Calculated properties

compound, space group, system, functional, remark, result, expt.
cadmium mercury zinc selenide (Cd4HgZnSe6), P3m1, "Ag on the Cd site (site 3 of 4), 1 in every 16 substituted", r²SCAN+rVV10, "doubtful: the moment doesn't fit the electron count, so bands are partly filled on this k-mesh", net spin moment of the cell 0.556 μB; largest spin moment on one atom 0.076 μB, -
V-Mo compound V10Mo, C2/m, "(100) facet, 10.6-Å-thick slab", r²SCAN+D3(BJ)-ATM, -, work function 3.6 eV, -
indium gallium nitride (In4GaN5), Imm2, "(100) facet, 6.9-Å-thick slab", DFT-PBEsol, -, ionization potential 5.4 eV, -
Ta2WMoC4, P3m1, "neutral Ta-on-W antisite, 32-atom cell, from the pure elements", DFT-HSE06, doubtful: it includes the strain energy of another functional's geometry, formation energy -0.1 eV, -
Ti4CuNi, P4/mmm, -, DFT (LDA), -, calculated band gap 0.0 eV, -
zirconium titanium nitride (ZrTiN2), P-3m1, "neutral Ti on the Zr site (site 2 of 2), 48 atoms per supercell, pure elements as reference", DFT-r2SCAN, -, formation energy 0.1 eV, -
cubic perovskite KUO3, -, -, DFT-PBEsol, -, lattice constant a 4.285 Å; density 6.862 g/cm³; mean distance to the nearest neighbour 2.320 Å; mean distance from K to its 12 nearest neighbours 3.030 Å, "a = 4.293 Å (powder, diffraction)"
tin germanide (SnGe), P-4m2, -, r²SCAN+rVV10+SOC, -, density of states within about 0.4 eV of the Fermi level 0.096 states/eV per atom, -